DFT results

HSE06 hybrid DFT run on Rb2HOBr in P21/m finished: calculated band gap = 4.92 eV
r2SCAN meta-GGA run on Zn6S3Se2Te in P31m, No. 157 finished: formation energy = -0.84 eV per atom
r2SCAN meta-GGA run on CaZn2GaSi in I4mm, No. 107 finished: density of states within about 0.2 eV of the Fermi level = 0.198 states/eV per atom, shear modulus (Hill average) = 53.38 GPa, Young's modulus (Hill average) = 128.6 GPa, elastic constant C11 = 140.2 GPa, elastic constant C12 = 32.70 GPa, elastic constant C13 = 37.29 GPa
PET-OMat-S (machine-learned potential) run on delafossite copper aluminum dioxide in R-3m, No. 166, uniaxial strain ε = +0.8% along [11-20] finished: volume = 10.3 Å³ per atom [experiment: unstrained CuAlO2 (R-3m): volume = 10.04 Å³/atom (diffraction)]
GLLB-SC run on ordered Hf0.25Ti0.75NBr in Pm, No. 6 finished: calculated band gap = 1.74 eV
MACE-MPA-0 (machine-learned potential) run on ordered MgS0.2Se0.2Te0.6 in R3m, No. 160 (remark: without LO-TO splitting) finished: highest zone-center phonon frequency = 339 cm⁻¹
PET-OMat-S (machine-learned potential) run on CuNiO2 in C2/m, No. 12, +1% (001) biaxial strain finished: volume = 10.1 Å³ per atom
DFT (PBEsol) run on SnZrI5Cl in P1, No. 1 finished: bulk modulus = 14 GPa
rev-vdW-DF2 run on Sc5Co4Cu in P4/mmm, No. 123 finished: calculated band gap = 0.00 eV
MACE-MPA-0 (machine-learned potential) run on SrCaSnO4 in Pmc2_1, No. 26 finished: bulk modulus = 109 GPa
PET-OMat-S (machine-learned potential) run on Ta5Zr in Cmmm finished: formation energy = 0.08 eV per atom
HSE06 hybrid DFT run on Sr2NiCuSb2 in P-6m2, No. 187, -1.2% (0001) biaxial strain (remark: without LO-TO splitting) finished: highest zone-center phonon frequency = 217 cm⁻¹
r2SCAN meta-GGA run on ScCu4In in F-43m finished: volume = 14.4 Å³ per atom
PET-OMAD-S (machine-learned potential) run on scandium monosilicide in Pnma, No. 62 finished: shear modulus (Hill average) = 75.77 GPa, Young's modulus (Hill average) = 182.3 GPa, Poisson's ratio (Hill average) = 0.203, longitudinal speed of sound in a polycrystal = 7.681 km/s, transverse speed of sound in a polycrystal = 4.688 km/s, elastic Debye temperature = 592.7 K
PET-OMAD-S (machine-learned potential) run on Mg2Cd3ZnTe6 in C222, No. 21 finished: shear modulus (Hill average) = 13.82 GPa, Young's modulus (Hill average) = 37.12 GPa, Poisson's ratio (Hill average) = 0.343, longitudinal speed of sound in a polycrystal = 3.356 km/s, transverse speed of sound in a polycrystal = 1.642 km/s, elastic Debye temperature = 171.4 K
DFT (PBEsol) run on wurtzite indium monoarsenide in P6_3mc, No. 186 finished: volume = 28.2 Å³ per atom [experiment: InAs (F-43m): volume = 27.79 Å³/atom (diffraction)]
BLYP run on K3Ta2AsO9 in P-3m1, No. 164 finished: hole mass (harmonic mean over directions) = 1.387 m_e
HSE06+D3 run on silicon(IV) selenide in Ibam, No. 72, under 2 GPa pressure finished: volume = 25.7 Å³ per atom [experiment: SiSe2 (Ibam) at ambient pressure: volume = 28.25 Å³/atom (diffraction)]
GW (G₀W₀@PBE) run on KClF2 in P6_3/mmc, No. 194 finished: calculated smallest direct gap = 7.821 eV
vdW-DF2 run on LaAuOS in Cmme, No. 67 finished: formation energy = -2.27 eV per atom
r2SCAN meta-GGA run on ordered Mg0.2Hg0.8Se0.2Te0.8 in Imm2, No. 44, under 4 GPa pressure (remark: without LO-TO splitting) finished: highest zone-center phonon frequency = 314 cm⁻¹
HSE06 hybrid DFT run on NbNi2Cu in P4/mmm finished: calculated band gap = 0.00 eV
PET-OMat-S (machine-learned potential) run on Mg3Y3PtSi2 in P-62m (remark: without LO-TO splitting) finished: highest zone-center phonon frequency = 308 cm⁻¹
DFT (PBEsol) run on CsGaH4 in F-43m, No. 216 (remark: without LO-TO splitting) finished: highest zone-center phonon frequency = 1778 cm⁻¹